formula	symmetry	theory	volume [Å³/atom]	measured
CsIn4Br5	I4/mmm	HSEsol	37.6	-
TcO(SeO3)	C2/m	r2SCAN+rVV10	12.4	-
MoZn7	Fm-3m	r2SCAN	14.3	-
α-NaVO2	-	r2SCAN	10.3	-
honeycomb-ordered Na3Ni2SbO6	-	PBE	11.2	-
Cu4NiSi2S7	C2	PBE	17.7	volume 17.69 Å³/atom (diffraction)
cubic Cs2SnBr6	-	r2SCAN+rVV10	34.9	-
PbHfO3	Pnma	r2SCAN	15.0	PbHfO3 (Pbam): volume 14.12 Å³/atom (diffraction)